Calculations on potassium metaniobate (P4mm) with WC yield a formation energy per atom of -2.6 eV per atom. In experiments on KNbO3 (orthorhombic perovskite, Amm2), the formation enthalpy is -1336 kJ/mol (powder, 298 K, oxide melt solution calorimetry with thermochemical cycle).